Computed values

When Sr2Si3GeO10 (P-1) (on the lattice of Ca2Si3GeO10) is calculated with DD-r²SCANH, the computed Eg is 8.2 eV.
We ran DSH on anatase O2Ti and found that its computed Eg is 4.4 eV. Experiment gives O2Ti (I41/amd) a band gap of 3.2 eV (anatase).
We ran HSE on AsB4PSb2 (R3m) (-1% strain applied along the [11-20] axis) and found that its computed Eg is 1.0 eV.
When Ru3V2Zn (P4/mmm) (-1.6% strain applied along the [001] axis) is calculated with HSE12, the computed Eg is 0.0 eV.
When Mg4As2O (I4/mmm) is calculated with DFT-LDA, the computed Eg is 1.1 eV.
We ran r²SCAN on Sr4Ta2O9 (P63/m) and found that its computed Eg is 4.9 eV. Experimentally, Sr4Ta2O9 (cubic) has a band gap of 4.81 eV (powder).
We ran r²SCAN+D4+SOC on ordered InAs0.8Sb0.2 (R3m) (under 2 GPa pressure) and found that its computed Eg is 0.0 eV.
We ran HSE on GaIn2N3 (Cmc21) and found that its computed Eg is 1.2 eV.
When Ge3Si2C (P3m1) (+2.4% biaxial strain in the (11-20) plane) is calculated with SG4, the computed Eg is 0.0 eV.
We ran HSE on ordered In0.5Al0.5P0.5Sb0.5 (Pmm2) (in the unit cell of InAlAsSb) and found that its computed Eg is 0.8 eV.
When B2NAs (P-4m2) (at 7.5 GPa) is calculated with HSE, the computed Eg is 0.8 eV.
We ran r²SCAN+D3(BJ) on PoSe2 (C2/m) and found that its computed Eg is 0.7 eV.
We ran evGW0@r²SCAN on ordered In0.75Al0.25P0.5Sb0.5 (Cmm2) and found that its computed Eg is 0.7 eV.
We ran HSE on Be2Bi3PSi2 (C2) and found that its computed Eg is 0.8 eV.
We ran r²SCAN0 on MgSe4SiTl2 (I-42m) and found that its computed Eg is 2.1 eV.
We ran HSE on Ti6WMoC4 (R3m) and found that its computed Eg is 0.0 eV.
We ran r²SCAN+D3(BJ) on ZrSn2S3Se3 (P3m1) (+1.5% uniaxial strain along [11-20]) and found that its computed Eg is 0.8 eV.
When InBi (P4/nmm) is calculated with HSEsol, the computed Eg is 0.0 eV.
We ran GGA-PBEsol on InGaAl2Sb4 (P-4m2) and found that its computed Eg is 0.5 eV.
When Al2Se5 (I4/m) (+1% strain applied along the [100] axis) is calculated with r²SCAN, the computed Eg is 1.9 eV.
When BeCd2O3 (Imm2) (on the lattice of BeMg2O3) is calculated with DFT-LDA, the computed Eg is 0.7 eV.
When CsN3 (R-3m) is calculated with GW (G0W0 from HSE06), the computed Eg is 6.7 eV.
When CdGaAsSe (R3m) is calculated with HISS+SOC, the computed Eg is 1.3 eV.
When Cl2LiTl (Cmcm) (+3% biaxial strain in (010), no Poisson relaxation) is calculated with WC, the computed Eg is 3.3 eV.